First-principles data

DFT-PBE predicts that TiSnS₄ (Imma) (at 4 gigapascals) has a volume of 20.8 Å³/atom.

PET-MAD-S 1.6 (machine-learned potential) predicts that PbSnF₂Br₂ (P4mm) has a volume of 22.0 Å³/atom.

PET-OMat-S (machine-learned potential) gives Fe₂Ni (I4/mmm) (at 1.5 gigapascals) a volume of 11.3 Å³/atom.

DFT-PBE predicts that Ga₂CS (P3m1) (+2% (0001) biaxial strain) (remark: doubtful) has a volume of 17.4 Å³/atom.

PET-MAD-S 1.6 (machine-learned potential) gives Zr₁₀Al₆O (P3̄1m) (-2.4% (112̄0) biaxial strain) a volume of 18.9 Å³/atom.

MACE-MPA-0 (machine-learned potential) predicts that MnFe₂Si (R3̄m) (-0.75% (112̄0) biaxial strain) has a volume of 10.7 Å³/atom. As measured, unstrained MnFe2Si (Fm-3m) has a volume of 10.92 Å³/atom (diffraction).

DFT-r2SCAN predicts that Ba₂SnPbO₆ (P4/mmm) has a volume of 15.0 Å³/atom.

DFT-PBEsol gives RuNiAl₂ (Cmmm) a volume of 12.5 Å³/atom.

DFT (LDA) gives InGaAsSb (Pmm2) (+2.4% uniaxial strain along [100]) a volume of 28.3 Å³/atom.

SevenNet-0 (machine-learned potential) predicts that Cu₂In₃ (C2/m) (remark: doubtful: it relaxed to a cell whose proportions differ from the given one's by over 8%) has a volume of 20.1 Å³/atom.

PET-MAD-S 1.6 (machine-learned potential) gives Si₅GeN₈ (Pm) (under uniaxial strain of -1.2% in the [010] direction) a volume of 10.6 Å³/atom.

PBE+U predicts that BiCr₂FeO₆ (R3) has a volume of 11.7 Å³/atom.